Calculated properties

* Ta6RhPt5 (Immm): r²SCAN lattice constant a 3.969 Å, lattice constant b 8.138 Å, lattice constant c 11.91 Å, density 18.69 g/cm³, mean distance to the nearest neighbour 2.803 Å, shortest distance between two atoms 2.799 Å
* rubidium lithium zinc oxide (RbLiZnO₂) (I4̄m2, tetragonal), Na-for-Li substitution (Na_Li), substitution level 1/5: r²SCAN lattice constant a 3.535 Å, lattice constant c 11.52 Å, mean distance from the doped site to its 4 nearest neighbours 2.147 Å, change in volume per atom 2.858 %
* intermetallic Cu₂InSn (Pmmn, orthorhombic): r²SCAN lattice constant a 4.116 Å, lattice constant b 5.031 Å, lattice constant c 7.134 Å, density 8.106 g/cm³, mean distance to the nearest neighbour 2.592 Å, shortest distance between two atoms 2.498 Å
* intermetallic Ag₂Cu₃ (Fmmm, orthorhombic): r²SCAN lattice constant a 3.907 Å, lattice constant b 3.916 Å, lattice constant c 18.12 Å, density 9.737 g/cm³, mean distance to the nearest neighbour 2.617 Å, mean distance from Cu to its 12 nearest neighbours 2.680 Å
* intermetallic NbCo₂Al₃ (P4/mmm, tetragonal): r²SCAN lattice constant a 2.839 Å, lattice constant c 9.685 Å
* Au1 O4 P1 (C2/c, monoclinic), Sn-for-Au substitution (Sn_Au), substitution level 1/6: HSE lattice constant a 7.751 Å, lattice constant b 6.010 Å, lattice constant c 7.651 Å, change in volume per atom 0.127 %
* SnSi7 (P2/m), Al substituting for Si (site 5 of 7), 1 in 28: r²SCAN lattice constant a 6.892 Å, lattice constant b 3.922 Å, lattice constant c 13.15 Å, mean distance from the doped site to its 4 nearest neighbours 2.466 Å, change in volume per atom 0.665 %
* potassium lithium iridium oxide (K₃LiIrO₄) (C2/c, monoclinic): r²SCAN lattice constant a 10.67 Å, lattice constant b 9.656 Å, lattice constant c 5.879 Å
* Zr3Al2 (P42/mnm): r²SCAN lattice constant a 7.659 Å, lattice constant c 6.981 Å [observed: a = 7.632, c = 6.997 Å]
* barium calcium antimonide (BaCaSb) (P4/nmm, tetragonal): r²SCAN lattice constant a 4.995 Å, lattice constant c 8.959 Å
* In5P2As3 (C2): r²SCAN lattice constant a 13.47 Å, lattice constant b 6.027 Å, lattice constant c 9.525 Å
* Br2 Cd1 F1 Tl1 (P2₁/m, monoclinic): r2SCAN+rVV10 lattice constant a 7.947 Å, lattice constant b 4.054 Å, lattice constant c 8.784 Å, density 6.126 g/cm³, mean distance to the nearest neighbour 2.514 Å, β of the conventional cell 108.3 °
* MoSi2-type Cr₂Al, W-for-Cr substitution (W_Cr), substitution level 1/18: r²SCAN lattice constant a 2.951 Å, lattice constant c 8.654 Å, mean distance from the doped site to its 4 nearest neighbours 2.453 Å, change in volume per atom 1.692 %
* Mo1 Se3 Te1 Ti1 (P3m1, trigonal): r2SCAN+D3(BJ) lattice constant a 3.451 Å, lattice constant c 13.01 Å
* strontium iridium oxide (Sr₄IrO₆) (R3̄c, rhombohedral): r²SCAN lattice constant a 9.774 Å, lattice constant c 11.88 Å, density 6.473 g/cm³, mean distance to the nearest neighbour 2.246 Å, mean distance from Ir to its 6 nearest neighbours 2.066 Å [observed: a = 9.734, c = 11.892 Å (K4CdCl6 type)]
* potassium yttrium indium iodide (KYIn₂I₆) (R3, rhombohedral): HSE lattice constant a 8.628 Å, lattice constant c 22.29 Å
* intermetallic MgLaAg (P31m, trigonal), Cd-for-Ag substitution (Cd_Ag) (next to 3 La and 6 Mg), substitution level 1/9: r²SCAN lattice constant a 7.924 Å, lattice constant c 4.377 Å, mean distance from the doped site to its 9 nearest neighbours 3.066 Å, change in volume per atom 0.750 %
* Ba1 O7 Si2 Zn2 (Cmcm, orthorhombic), Hg-for-Zn substitution (Hg_Zn), 12.5% Hg substitution: HSE lattice constant a 13.07 Å, lattice constant b 7.931 Å, lattice constant c 6.669 Å, mean distance from the doped site to its 4 nearest neighbours 2.210 Å, change in volume per atom 1.816 %
* Y2Sc4O9 (Cm), S substituting for O (site 7 of 9), 3.7% S: r²SCAN lattice constant a 13.64 Å, lattice constant b 3.319 Å, lattice constant c 8.262 Å, mean distance from the doped site to its 4 nearest neighbours 2.524 Å, change in volume per atom 2.827 %
* delafossite AgInO2 (R-3m), Rh substituting for In, 1 in 7: r²SCAN lattice constant a 3.255 Å, lattice constant c 18.89 Å, mean distance from the doped site to its 6 nearest neighbours 2.059 Å, change in volume per atom -2.034 %
* copper aluminum selenide (CuAl₂Se₄) (P4̄2m, tetragonal), Sb-for-Se substitution (Sb_Se), substitution level 1/16: r²SCAN lattice constant a 5.344 Å, lattice constant c 5.811 Å, mean distance from the doped site to its 3 nearest neighbours 2.676 Å, change in volume per atom 1.305 %
* intermetallic La₂Au₃Cu (Pmm2, orthorhombic): r²SCAN lattice constant a 3.806 Å, lattice constant b 4.568 Å, lattice constant c 8.116 Å
* cobalt palladium silicide (CoPdSi) (P4/nmm, tetragonal), Ge-for-Si substitution (Ge_Si), substitution level 1/8: r²SCAN lattice constant a 3.554 Å, lattice constant c 6.007 Å, mean distance from the doped site to its 9 nearest neighbours 2.489 Å, change in volume per atom 0.902 %
* TaRuPt2 (P4/mmm), W substituting for Ta, 1 in 8: r²SCAN lattice constant a 3.858 Å, lattice constant c 4.049 Å, mean distance from the doped site to its 12 nearest neighbours 2.753 Å, change in volume per atom -0.212 %